{"compound": "CaLaPd2As2", "space_group": "P-3m1", "system": "+3.6% uniaxial strain along [11-20]", "method": "PBEsol", "lowest optical phonon at the zone centre (negative if imaginary) [cm⁻¹]": 57.58}
{"compound": "NiRh2Zn3", "space_group": "P4/mmm", "method": "r2SCAN", "density [g/cm³]": 10.01, "mean distance to the nearest neighbour [Å]": 2.533, "lattice constant a [Å]": 2.960, "lattice constant c [Å]": 8.721, "mean distance from the Rh site to its 13 nearest neighbours [Å]": 2.714}
{"compound": "Ti2ZnN", "space_group": "Cmcm", "method": "HISS", "density of states within about 0.4 eV of the Fermi level [states/eV per atom]": 0.358}
{"compound": "C1 Cr1 N2 Nb2", "space_group": "Immm", "system": "-3% biaxial strain in the (010) plane", "method": "r2SCAN", "density of states within about 0.4 eV of the Fermi level [states/eV per atom]": 0.395, "highest zone-centre vibration of the computed cell [cm⁻¹]": 802.6, "largest spin moment on one atom [μB]": 2.370, "energy relative to the unstrained cell [meV/atom]": 40.89, "mean in-plane stress, positive in tension [GPa]": -23.13}
{"compound": "Ta4 Ti1", "space_group": "R-3m", "system": "-3.6% biaxial strain in the (0001) plane, other dimensions held", "method": "HSE06", "lowest optical phonon at the zone centre (negative if imaginary) [cm⁻¹]": 94.77}
{"compound": "NiAs-type ScTe", "system": "+1.5% uniaxial strain along [11-20]", "method": "r2SCAN", "density of states within about 0.2 eV of the Fermi level [states/eV per atom]": 0.787}
{"compound": "Be1 Bi4 Cd1 Ge2", "space_group": "I-4", "method": "r2SCAN", "formation energy [eV per atom]": 0.2}
{"compound": "Hf1 S5 Se1 Ti2", "space_group": "P3m1", "method": "rVV10", "lowest optical phonon at the zone centre (negative if imaginary) [cm⁻¹]": 23.11}
{"compound": "CdZnPb2Sb4", "space_group": "I-4", "method": "HSE06", "calculated band gap [eV]": 0.0}
{"compound": "Al3 As1 P2", "space_group": "Imm2", "system": "+1.5% biaxial strain in the (100) plane", "method": "B1WC", "calculated band gap [eV]": 2.1}
{"compound": "Hf1 Si2 W1", "space_group": "P21/m", "method": "PET-OMat-S (machine-learned potential)", "lowest optical phonon at the zone centre (negative if imaginary) [cm⁻¹]": 109.5}
{"compound": "SrGdO4", "space_group": "Cm", "method": "MACE-MPA-0 (machine-learned potential)", "formation energy [eV per atom]": -2.5}
{"compound": "Ge2 Ni3 Pt1", "space_group": "P4mm", "method": "r2SCAN", "lattice constant a [Å]": 3.574, "lattice constant c [Å]": 6.077, "density [g/cm³]": 11.05, "mean distance to the nearest neighbour [Å]": 2.350}
{"compound": "Ca3 Mg1 Te4", "space_group": "P-43m", "method": "r2SCAN", "mean lattice thermal conductivity at 300 K [W/(m K)]": 2.692, "mean lattice thermal conductivity at 300 K with a single isotope of each element [W/(m K)]": 2.737}
{"compound": "Be2 Se3 Zn1", "space_group": "Cc", "method": "r2SCAN", "volume [Å³ per atom]": 19}
{"compound": "MoPt2-type WPt2", "system": "-1.5% uniaxial strain along [100]", "method": "r2SCAN+SOC", "density of states within about 0.2 eV of the Fermi level [states/eV per atom]": 0.525, "mean Fermi velocity [10⁵ m/s]": 5.684, "energy relative to the unstrained cell [meV/atom]": 4.399, "uniaxial stress, positive in tension [GPa]": -6.481}
{"compound": "Al1 As4 B2 Ga1", "space_group": "Amm2", "method": "PBEsol", "remark": "doubtful", "mean electron effective mass [electron masses]": 0.27}
{"compound": "Cu2 Ge1 S3 Se1 Sr1", "space_group": "P1", "method": "PET-OMat-S+D3(BJ) (machine-learned potential)", "elastic Debye temperature [K]": 248.9}
{"compound": "Co5 Mn1", "space_group": "P-62m", "method": "HSE06", "remark": "doubtful: it relaxed to a cell whose proportions differ from the given one's by over 8%; without LO-TO splitting", "highest zone-center phonon frequency [cm⁻¹]": 307}
{"compound": "Ga1 Mg2 Zr1", "space_group": "I4/mmm", "system": "on the lattice of ZrIn2Ga", "method": "HSEsol", "calculated band gap [eV]": 0.0}
{"compound": "Fr1 H1 Pd1", "space_group": "Cmcm", "method": "BEEF-vdW", "bulk modulus [GPa]": 14}
{"compound": "As5 Ga6 P1", "space_group": "C222", "method": "HLE17", "hole mass (harmonic mean over directions) [m_e]": 0.119}
{"compound": "Co1 Cu2 N1 Pd1", "space_group": "P4/mmm", "method": "LDA", "volume [Å³ per atom]": 11}
{"compound": "V2ZrS5Te", "space_group": "P3m1", "method": "rVV10", "elastic constant C13 [GPa]": 12.31, "elastic constant C33 [GPa]": 45.73, "elastic constant C44 [GPa]": 6.62, "largest spin moment on one atom [μB]": 0.872, "Poisson's ratio (Hill average)": 0.299}
{"compound": "Ni4 Pt1 Zr1", "space_group": "F-43m", "system": "at 5 GPa", "method": "MACE-MPA-0 (machine-learned potential)", "remark": "without LO-TO splitting", "highest zone-center phonon frequency [cm⁻¹]": 338}
{"compound": "Pd2 Sc3 Zn3", "space_group": "P-62m", "method": "PET-OMAD-S (machine-learned potential)", "shear modulus (Hill average) [GPa]": 35.19, "Young's modulus (Hill average) [GPa]": 93.67, "elastic constant C11 [GPa]": 138.7, "elastic constant C12 [GPa]": 66.63, "elastic constant C13 [GPa]": 77.60, "elastic constant C33 [GPa]": 111.6}
{"compound": "Cd4Zn3Se7", "space_group": "R3m", "method": "PBEsol", "elastic Debye temperature [K]": 210.9}
{"compound": "MgCdSe2", "space_group": "I-42d", "method": "PET-OMAD-S (machine-learned potential)", "bulk modulus [GPa]": 49}
{"compound": "Cr1 Nb1 O6 Sr2", "space_group": "C2/m", "system": "at 4 GPa", "experiment": "Cr1 Nb1 O6 Sr2 (Fm-3m) at ambient pressure: band gap = 2.36 eV (diffuse reflectance)", "method": "r2SCAN", "remark": "not the ground state", "calculated band gap [eV]": 1.5}
{"compound": "rocksaline MgMoN2", "system": "at 6 GPa", "experiment": "MgMoN2 (P63/mmc) at ambient pressure: a = 2.924 Å (powder XRD)", "method": "r2SCAN", "lattice constant a [Å]": 2.891, "lattice constant c [Å]": 10.44, "density [g/cm³]": 6.518, "mean distance to the nearest neighbour [Å]": 2.114, "shortest distance from Mo to its first shell of neighbours [Å]": 2.109, "longest distance from Mo to its first shell of neighbours [Å]": 2.109}
{"compound": "Au1 Sn1", "space_group": "Cmcm", "experiment": "Au1 Sn1 (P63/mmc): formation enthalpy = -0.158 eV per atom (at 273 K, by metal solution calorimetry)", "method": "r2SCAN-L", "remark": "doubtful: it includes the strain energy of another functional's geometry", "formation energy [eV per atom]": -0.1}
{"compound": "C1 In1 O1 Y1", "space_group": "P63mc", "method": "r2SCAN", "mean electron effective mass [electron masses]": 0.29}